Calculated properties

r2SCAN meta-GGA run on O-form O5P2 finished: hole polaron level above the VBM = 3.01 eV, STH binding energy = 1.31 eV
r2SCAN meta-GGA run on CMoNb in Fdd2, (101)-oriented surface finished: specific surface energy = 2.64 J m⁻²
r2SCAN meta-GGA run on Pd4Si in Cmmm, (021) surface finished: WF = 4.81 eV
r2SCAN meta-GGA run on AlGeZr2 in Amm2, (100)-oriented surface finished: specific surface energy = 1.87 J m⁻²
r2SCAN meta-GGA run on LaPd in Cmcm, (010)-oriented surface finished: WF = 2.51 eV
r2SCAN0 run on Ca16Zr15WO48 in P-1 (remark: the magnetic order is undecided) finished: magnetic moment = 0.03 μB/atom
r2SCAN+rVV10 run on O12Ra3SrTi4 in I4mm finished: magnetic moment = 0.00 μB/atom
DFT (PBEsol) run on CdPdZr4 in P4/mmm, (102)-oriented surface finished: WF = 3.99 eV
r2SCAN+rVV10 run on Br3CdRb in C2/c finished: magnetic moment = 0.00 μB/atom
r2SCAN0 run on O32RuSi7Sr16 in P1 finished: heat of formation = -3.18 eV/atom
r2SCAN meta-GGA run on Al4CeCo in Pmma, (012)-oriented surface finished: specific surface energy = 1.43 J m⁻²
r2SCAN+rVV10 run on OsAl3 in P42/mnm finished: heat of formation = -0.42 eV/atom
r2SCAN, against HSE06's band edges run on Ag2CdSnTe4 in I-42m, Fe in an interstitial position finished: depth of the deepest CTL from the closest band edge = 0.18 eV
r2SCAN meta-GGA run on Al7N16RhTi8 in P-1, (301)-oriented surface finished: WF = 2.95 eV
r2SCAN+rVV10 run on AuCd8Hg7S8Te8 in P1 finished: magnetic moment = 0.00 μB/atom
r2SCAN+rVV10 run on Pd2Te3 in R-3m, (0001) surface finished: WF = 4.87 eV
r2SCAN+rVV10 run on PdSb2 in Pa-3 finished: magnetic moment = 0.00 μB/atom
r2SCAN+rVV10 run on Al2P4Sr3 in C2/c, (101)-oriented surface finished: electron affinity at the semilocal level = 2.29 eV, ionisation energy I at the semilocal level = 3.86 eV
r2SCAN meta-GGA run on AlFe2Tb in P-3m1, (11-24)-oriented surface finished: WF = 3.64 eV
r2SCAN+U run on CuGd3O6 in P-1 finished: magnetization = 0.00 T, energetic preference for ferromagnetism over the lowest-lying alternative ordering = -3 meV per magnetic atom
r2SCAN meta-GGA run on ThCr2Si2-type Pd2Sb2Sr, (105)-oriented surface finished: specific surface energy = 0.59 J m⁻²
r2SCAN meta-GGA run on CaCu3Mn2O12Ru2 in C2/m finished: B0 = 217 GPa
r2SCAN+rVV10 run on LiO3Sb in R3c, NM calculation finished: volume = 10.1 Å3/atom [measured: LiO3Sb (Pnna): volume 10.78 Å³/atom (diffraction)]
r2SCAN meta-GGA run on Cu4KO12P3 in P-1 finished: heat of formation = -1.78 eV/atom
r2SCAN meta-GGA run on CaGeO3 wollastonite, (10-1)-oriented surface finished: VBM depth below vacuum = 5.97 eV
r2SCAN meta-GGA run on BaZnO2 in P3121 finished: surface V_O formation energy = 3.60 eV
BEEF-vdW, on RPBE's structures run on HfTaV4 in F-43m, (311)-oriented surface finished: ΔE_CO* (BEEF-vdW) = -3.32 eV
r2SCAN meta-GGA run on InRu4Zr3 in Im-3m, (110)-oriented surface (remark: on the ZrRu side of (110), with the saddle 0.61 eV below the gas) finished: r²SCAN barrier height Eb for dissociative chemisorption of gaseous H2O = 0.00 eV
r2SCANh run on Ag8MgZn15B8O32 in I-4 finished: volume = 10.3 Å3/atom
r2SCAN meta-GGA run on CrMoP2 in P63/mmc, (10-14)-oriented surface finished: r²SCAN ΔE_ads(H) = -0.51 eV, OH adsorption energy (r2SCAN) = -1.462 eV, ΔE(H*) − ΔE(OH*) computed with r2SCAN = 0.95 eV
r2SCAN meta-GGA run on MnNi2 in I41/amd, (116) surface (remark: on (116), next to Mn and Ni) finished: r2SCAN dissociative adsorption energy of CH4 (adjacent fragments) = -0.39 eV
HSE06 hybrid DFT run on Ag2GeO3 in P212121, neutral O vacancy finished: net moment change per monovacancy (ΔM_vac) = 0.00 μ_B